First-principles data

Crystal & Symmetry & Case & Theory & Remark & Result & experiment \\
\hline
Co & Fm-3m & - & RPBE & - & B_0 184 GPa & bulk modulus = 187 GPa (fcc) \\
LiSrV2O6 & Cmmm & - & PBE+U & - & ΔH_f -2.56 eV atom⁻¹ & - \\
InAlPAs & P-4m2 & - & PBE & - & cell volume per atom 24.9 Å³ per atom & - \\
VCoSi & Pnma & - & PBE & - & ΔH_f -0.60 eV atom⁻¹ & - \\
B1 potassium iodide & - & - & r2SCAN & - & cell volume per atom 44.5 Å³ per atom & volume = 43.78 Å³/atom (diffraction) \\
Ti3Co3GeSi2 & P-62m & - & PBEsol & doubtful: it includes the strain energy of another functional's geometry & ΔH_f -0.78 eV atom⁻¹ & - \\
HfZr3Mo2N6 & P-3m1 & (11-20) in-plane biaxial strain of +0.5% & PBEsol & - & out-of-plane strain normal to (11-20) -0.378 % & - \\
Ga2BiSbSe3Te3 & - & sheet & PBEsol & - & mean nearest-neighbour distance 2.608 Å; geometric thickness (center to center of the outermost atoms) 7.986 Å; a-axis lattice constant 3.989 Å; lattice constant b 6.745 Å; Ga-site bond distance averaged over the first neighbor shell 2.852 Å & - \\